Calculated properties

At the HSE06 hybrid DFT level, Tl2MoO2S2 [C2/c] shows a calculated VBM–CBM gap of 3.02 eV.
When unstrained Sb2Te3 (R-3m) is measured, the band gap is 0.28 eV. At the DFT (PBEsol) level, tetragonal antimony telluride [#109] (fixed In2Te3 cell) (remark: doubtful: the gap is so narrow that the bands may be crossed or inverted) shows a calculated VBM–CBM gap of 0.10 eV.
At the HSEsol level, Ta2WSiC4 [P3m1] (-0.8% biaxial strain in the (0001) plane) shows a calculated VBM–CBM gap of 0.00 eV.
At the HSE06 hybrid DFT level, tetragonal Au5InP [#123] shows a calculated VBM–CBM gap of 0.00 eV.
At the GW (G₀W₀@HSE06) level, trigonal KPdO6Br [#149] shows a calculated VBM–CBM gap of 4.13 eV.
According to HSE06 hybrid DFT, Th4N4Br3Cl [I4mm] has a calculated VBM–CBM gap of 3.75 eV.
According to rev-vdW-DF2, rhombohedral BaPdCuGa [#160] (-3% biaxial strain parallel to (0001)) has a calculated VBM–CBM gap of 0.00 eV.
According to HSE06 hybrid DFT, trigonal Cd3Se2Te [#156] (+1.5% biaxial strain parallel to (0001)) has a calculated VBM–CBM gap of 1.02 eV.
Measurements on LiNbO3 (R3c) find a band gap of 4.0 eV (approximate). At the HSE06 hybrid DFT level, rhombohedral lithium niobate [#161] shows a calculated VBM–CBM gap of 5.13 eV.
According to SCAN+rVV10, trigonal Ga2Al2AsN3 [#156] has a calculated VBM–CBM gap of 0.00 eV.
According to HSEsol, tetragonal LaCoZnGa2 [#119] has a calculated VBM–CBM gap of 0.00 eV.
At the HISS+SOC level, Au6MgAl [Fm-3m] shows a calculated VBM–CBM gap of 0.00 eV.